| Compound | Symmetry | Case | Functional | Remark | Calculated VBM–CBM gap [eV] | observed |
|---|---|---|---|---|---|---|
| Ca₃SiO | Imma | biaxial ε_∥ = -1.5%, (010) plane | HSE03 | - | 0.32 | unstrained Ca3SiO (Imma): band gap = 0.87 eV (powder, diffuse reflectance) |
| Rh₅RuAl₆ | Cmmm | - | vdW-DF-C09 | - | 0.00 | - |
| MoIr₇ | P-6m2 | - | HSE12s | - | 0.00 | - |
| rorisite (CaFCl) | - | - | hybrid DFT (HSE06) | - | 7.30 | - |
| B20 manganese monogermanide | - | biaxial ε_∥ = +2%, (111) plane | hybrid DFT (HSE06) | - | 0.00 | unstrained MnGe (P213): band gap = 0 eV (a metal, no gap) |
| LiLuS₂ | R-3m | - | TM | - | 1.91 | - |
| Mn₂Co₃In | Cmmm | at the lattice parameters of Mn₂Co₃Al | PBEsol+DMFT | - | 0.00 | - |
| Ca₂MnN₃ | P-1 | - | DFT (PBEsol) | - | 0.00 | - |
| Ga₃Al₃P₄Sb₂ | P3m1 | - | hybrid DFT (HSE06) | - | 0.65 | - |
| Cu3AsS4 | I-42m | at 4.5 GPa | v2-sregTM | doubtful: the gap is so narrow that the bands may be crossed or inverted | 0.08 | Cu3AsS4 (I-42m) at ambient pressure: band gap = 1.2 eV |
| L12 ScIr₃ | Pm-3m | - | HISS | - | 0.00 | - |
| In₃Al₂GaN₅As | Cm | uniaxial strain ε = -1% along [010] | MVS | - | 0.00 | - |
| CuAuSn | I4/mmm | +1.2% uniaxial strain along [100] | DFT (r2SCAN) | - | 0.00 | - |
| VSiC₂ | P3m1 | uniaxial strain ε = +1% along [11-20] | DFT (r2SCAN) | - | 0.00 | - |
| Hf₂Pd₃Si₄ | P-3m1 | at the lattice parameters of Hf₂Ni₃Si₄ | AM05 | - | 0.00 | - |
| Cs₃NaTe₄ | Immm | uniaxial strain ε = +0.8% along [001] | B1WC | - | 1.19 | - |
| Ag3Cd2BiO6 | C2/m | - | DFT (r2SCAN) | - | 0.00 | - |
| Cu₂CdSiTe₄ | Ama2 | +2.25% shear deformation between [100] and [010] | LAK | - | 0.77 | - |
| Pb3ZrTiSnO9 | Cm | -1.5% biaxial strain in the (010) plane, other dimensions held | AM05 | - | 2.54 | - |
| MoAu₅ | P-62m | +2% (0001) biaxial strain, out-of-plane dimension fixed | DFT (r2SCAN) | - | 0.00 | - |
| inverse perovskite Ba₃GeO | Pnma | +2.4% shear deformation between [001] and [100] | hybrid DFT (HSE06) | - | 0.67 | Ba3GeO (Pnma): optical gap = 0.58 eV (at an unstated temperature, by diffuse reflectance, on a polycrystal) |
| InB2N2P | P3m1 | - | BEEF-vdW | - | 0.00 | - |
| Ba₂Bi₂O₅ | Ima2 | - | SCAN | - | 1.80 | - |
| plutonium hexaboride | P4/mmm | - | HISS | - | 0.00 | - |